{"formula": "diamond cubic Si", "sg": "Fd-3m", "case": "Re substituting for Si, 1 in 32", "xc": "TPSS", "net spin magnetic moment per cell [μ_B]": 1, "maximum site-projected spin moment [μ_B]": 0.637}
{"formula": "trigonal ScAl3N4", "sg": "P3m1", "case": "silicon replacing aluminum (site 4 of 6), 1/18 substitution", "xc": "DFT-PBEsol", "net spin magnetic moment per cell [μ_B]": 0.994, "maximum site-projected spin moment [μ_B]": 0.104}
{"formula": "orthorhombic Y4PtAl3", "sg": "Pmm2", "case": "neutral aluminum vacancy defect (site 2 of 3), 32 atoms per supercell, pure elements as reference", "xc": "DFT-HSE06", "remark": "doubtful: it includes the strain energy of another functional's geometry", "E_f [eV]": 2.04}
{"formula": "orthorhombic Mg2ScSn3 (010) surface", "sg": "Cmmm", "case": "slab thickness = 14.3 Å", "xc": "r2SCAN+D3(BJ)-ATM", "D(E) averaged from about 0.2 eV below to about 0.2 eV above E_F [states/eV per atom]": 0.394}
{"formula": "rhombohedral MgSnSi2O6", "sg": "R3", "case": "sheet, 3L", "xc": "rev-vdW-DF2", "remark": "doubtful", "ionization potential (IP) [eV]": 3.77}
{"formula": "Sc5Si3", "sg": "P63/mcm", "case": "As substituting for Sc (8-fold site), 1 in 20", "xc": "DFT-r2SCAN", "D(E) averaged from about 0.4 eV below to about 0.4 eV above E_F [states/eV per atom]": 0.619}
{"formula": "monoclinic SrZn2Sn2", "sg": "P21/m", "xc": "rev-vdW-DF2", "remark": "doubtful: it includes the strain energy of another functional's geometry", "formation enthalpy [eV per atom]": -0.32}
{"formula": "beta-barium hexafluorozirconate", "experiment": "volume = 15.02 Å³/atom (293 K, diffraction)", "xc": "r2SCAN+D3(BJ)-ATM", "volume [Å³ per atom]": 14.9}
{"formula": "C15 TiCo2", "sg": "Fd-3m", "case": "Nb substituting for Co, 1 in 16", "xc": "DFT-PBEsol", "substitutional energy [eV]": 0.88}
{"formula": "cubic TaRu2In (110) surface", "sg": "Fm-3m", "case": "slab thickness = 6.7 Å", "xc": "DFT-PBEsol", "surface energy [J m⁻²]": 2.35}
{"formula": "tetragonal Rb4OBr2 (100) surface", "sg": "I4/mmm", "case": "slab thickness = 8.1 Å", "xc": "DFT-HSE06", "surface energy [J m⁻²]": 0.16}
{"formula": "orthorhombic MgLa2Pt3Sn4", "sg": "C222", "case": "zinc replacing tin (site 3 of 3), 1/12 substitution", "xc": "PET-OMAD-S (machine-learned potential)", "substitutional energy [eV]": 0.59}